Simulation summary

Compound	Space group	Case	Functional	Remark	Atomic volume [Å³ per atom]	measured
Zn2NiCu	P4/mmm	-	PBEsol	-	12	-
AlGa2Sb3	C2221	-	PBEsol	-	29	-
In3AlP2As2	P3m1	-3% uniaxial strain along [1-100]	r2SCAN	-	25	-
CoLuH6	R-3m	under biaxial strain of +2.25% in the (0001) plane	PET-OMAD-S+D3(BJ) (machine-learned potential)	-	7	-
BiIrZr	F-43m	-	r2SCAN+D3(BJ)+SOC	-	22	-
GaTa	P21/m	-	SevenNet-0 (machine-learned potential)	doubtful: it relaxed to a cell whose proportions differ from the given one's by over 8%	16	-
Ga4CaBaO8	Imm2	at p = 5 GPa	r2SCAN	-	13	Ga4CaBaO8 (Imm2) at ambient pressure: volume = 14.01 Å³/atom (293 K, diffraction)
VB	Pnma	-	r2SCAN	-	9	VB (Cmcm): volume = 9.43 Å³/atom (diffraction)
Se5S3	P1	at p = 4 GPa	HSE06+D3	-	23	-
Ti6In2N	P-3m1	-	r2SCAN	-	16	-
BiCuS2	R-3m	-	PET-OMAD-S (machine-learned potential)	-	27	BiCuS2 (Pnma): volume = 21.81 Å³/atom (diffraction)
ZnLiCsTe2	P3m1	-	SevenNet-l3i5 (machine-learned potential)	-	33	-
AlZn3	C2/m	under biaxial strain of +2% in the (010) plane	r2SCAN-L	-	15	-
K2RbOCl	P4/mbm	-	HSE06	-	29	-
Al4In4NAs7	R3m	at p = 3 GPa	GFN1-xTB (tight binding)	-	22	-
GaIn2YN4	P3m1	-	r2SCAN	-	15	-